DFT results

formula & symmetry & case & method & remark & result & experimental value \\
\hline
TiVC (titanium vanadium carbide) & I4̄2d, tetragonal & (110) surface, 9.7 Å film & WC & doubtful: the cells may be in different spin or electronic states, so their differences needn't come from the stated change & electron work function 2.42 eV & - \\
Nb-V-Co-Rh compound Nb₅VCoRh & Pmm2, orthorhombic & - & r2SCAN & - & bulk modulus K 208 GPa & - \\
Pt-Au-Ag compound PtAuAg₂ & C2/m, monoclinic & - & EAM (force field) & - & bulk modulus K 154 GPa & - \\
CuSnBiTe₃ (copper tin bismuth telluride) & P2₁/m, monoclinic & - & HSE06 & - & calculated energy band gap 0.00 eV & - \\
Ti₃FeN (titanium iron nitride) & Cmcm, orthorhombic & (110) surface, 8.6 Å film & PBEsol & - & N(E) within ~0.2 eV of EF 0.815 states/eV per atom & - \\
Ni₅Ge (nickel germanide) & Cmmm, orthorhombic & - & r2SCAN & - & total magnetic moment per atom 0.32 μ_B/atom & - \\
CaBi₂O₄ (calcium bismuth oxide) & Fdd2, orthorhombic & (010) surface, 11.9 Å film & r2SCAN & - & ionization potential (IP) 4.23 eV & - \\
Ru-Al compound RuAl₂ & I4/mmm, tetragonal & Pb_{Ru} center, 6.25% Pb & HSE06 & - & calculated largest energy gap near the Fermi level 0.359 eV; calculated occupied-unoccupied gap 0.000 eV & undoped RuAl2 (Fddd): band gap 0.3 eV (polycrystal, 95% dense, Arrhenius fit of resistivity above 500 K) \\
Co2NiCu5 & Pmm2 & neutral Cu vacancy (site 1 of 5), 32-atom cell, from the pure elements & PBEsol & - & defect formation energy 1.27 eV & - \\
Mg₅SSe₄ & Immm, orthorhombic & Sb_{S} center, 1 in 7 & PBEsol & - & net magnetic moment of the simulation cell (spin only) 1 μB; maximum site-projected spin moment 0.313 μB & - \\
Ca-Au-Zn compound CaAu₆Zn₆ & P6/mmm, hexagonal & Au_{Zn} (q = 0) center, 39-atom cell & PBEsol & - & N(E) within ~0.4 eV of EF 0.325 states/eV per atom & - \\
Hf-W-Ga compound Hf₂WGa₂ & P4/mbm, tetragonal & W_{Hf} (q = 0) center, 30-atom cell, from the pure elements & PET-MAD-S 1.6 (machine-learned potential) & - & defect formation energy 1.55 eV & - \\
YCuS₂ (yttrium copper sulfide) & Pnma, orthorhombic & Se_{S} center (4-fold site), 1 in 16 & HSE06 & doubtful: it includes the strain energy of another functional's geometry & energy of substitution 0.37 eV & - \\
Fe-Co compound Fe₅Co₃ & I4/mmm, tetragonal & (100) surface, 7.9 Å film & WC & - & N(E) within ~0.2 eV of EF 0.783 states/eV per atom; spin polarization near EF -59.19 %; maximum site-projected spin moment 2.755 μB & - \\
Co4PdNi & Amm2 & - & PBEsol+DMFT & - & largest long-lived d-shell local moment in the paramagnetic state 1.013 μB; maximum instantaneous local moment of a d shell 1.697 μB; m*/m_band 2.405 & - \\
CaIrP (calcium iridium phosphide) & - & thin (100)-oriented layer, about 8 Å thick (on the ordered crystal's own axes), with Ba for the outermost Ca & HSE06 & - & total magnetic moment per atom 0.05 μ_B/atom & - \\
SrSc2O4 & Fd-3m & Cd substituting for Sc, 1 in 8 & r²SCAN+rVV10 & - & net magnetic moment of the simulation cell (spin only) 1 μB; maximum site-projected spin moment 0.179 μB & - \\
thallium hexafluorogermanate (Tl₂GeF₆) & Fm3̄m, cubic & - & HSE06 & doubtful & harmonic mean of the directional hole effective masses 1.950 m_0 & - \\
Sr-Ni-Sn compound SrNi₄Sn₂ & I4/mcm, tetragonal & (101) surface, 10.9 Å film & PBEsol & - & γ_surf 1.31 J m-2 & - \\
Ag₂CdSiS₄ & I4̄2m, tetragonal & - & HSE06 & - & calculated energy band gap 2.09 eV & Ag2CdSiS4 (Pmn21): band gap 2.56 eV (powder, diffuse reflectance) \\
In₄Al₂PAs₅ & P3m1, trigonal & V_{As} (q = 0) center (site 2 of 5), 36-atom cell & r2SCAN & doubtful & net magnetic moment of the simulation cell (spin only) 1 μB & - \\
Ba₄In₂O (barium indium oxide) & I4₁/amd, tetragonal & - & SevenNet-0 (machine-learned potential) & doubtful: it relaxed to a cell whose proportions differ from the given one's by over 8% & average volume per atom 35.3 Å^3/atom & - \\
V₂MoB₄ (vanadium molybdenum boride) & Immm, orthorhombic & (100) surface, 7.5 Å film & PBEsol & - & N(E) within ~0.2 eV of EF 0.490 states/eV per atom & - \\
RbLiCdS₂ (rubidium lithium cadmium sulfide) & I4̄m2, tetragonal & - & HSE12 & - & calculated largest energy gap near the Fermi level 3.375 eV; calculated occupied-unoccupied gap 3.375 eV & - \\